Calculated properties

Task: estimate the PET-OMat-S (machine-learned potential) result for monoclinic CaMgHfZrN₄ in P2/m, No. 10.
Answer: transverse sound velocity v_t of the polycrystalline aggregate 4.271 km s⁻¹ and Debye temperature from elastic constants 606.0 K

Q: What does rVV10 give for monoclinic BiPTe₂S in P2/m, No. 10?
A: The lowest optical phonon frequency at Γ (imaginary shown as negative) is -37.43 cm^-1.

Q: What does HSE06 hybrid DFT give for monoclinic InGaAl₄N₆ in Cm, No. 8?
A: The computed smallest valence-to-conduction band gap at the same k-point is 3.628 eV.

Task: estimate the vdW-DF-cx result for FeCo2Zn in Fm-3m.
Answer: formation energy per atom -0.04 eV/atom

Q: What does r2SCAN meta-GGA give for orthorhombic TiV₂C in Cmcm, No. 63?
A: The electron-phonon coupling constant λ is 0.533 and the electron mean free path at 300 K is 3.273 nm.

Q: What does HSE06 hybrid DFT give for fergusonite lanthanum niobate in C2/c, No. 15 (+1% equibiaxial strain in (010))?
A: The computed band gap E_g is 5.33 eV.
As measured, LaNbO4 (C2/c) has an optical gap of 4.35 eV (from a fit that allows for excitons, at an unstated temperature, by diffuse reflectance, on a powder).

Task: estimate the GGA-PBEsol result for cubic Au₃TaSe₄ in P-43m, No. 215.
Answer: computed band gap E_g 0.38 eV

Task: estimate the rVV10 result for 1T-titanium diselenide.
Answer: mean atomic volume 22.4 Å3/atom
Experiment gives it a volume of 21.60 Å³/atom (diffraction).

Task: estimate the SG4 result for cubic Ti₃SiC in Pm-3m, No. 221.
Answer: DOS near E_F (about ±0.2 eV) 0.949 states/eV per atom, isotropic shear modulus μ (Hill approximation) 51.70 GPa, Hill-averaged Young's modulus 141.2 GPa, C11 263.9 GPa, C12 130.4 GPa and C44 43.54 GPa

Q: What does GGA-PBEsol give for 2H-silicon carbide in P6₃mc, No. 186 (+1.5% equibiaxial strain in (11-20))?
A: The computed smallest valence-to-conduction band gap at the same k-point is 3.826 eV.
When unstrained SiC (3C, F-43m) is measured, the smallest direct gap is 5.8 eV (X5v-X1c critical point transition, assigned with band calculation, reflectivity).

Q: What does HSE06 hybrid DFT give for W4Nb3 in I4/mmm?
A: The mean atomic volume is 16.5 Å3/atom.

Q: What does SevenNet-l3i5 (machine-learned potential) give for cubic Mg₂Ta₂O₇ in Fd-3m, No. 227?
A: The mean atomic volume is 12.3 Å3/atom.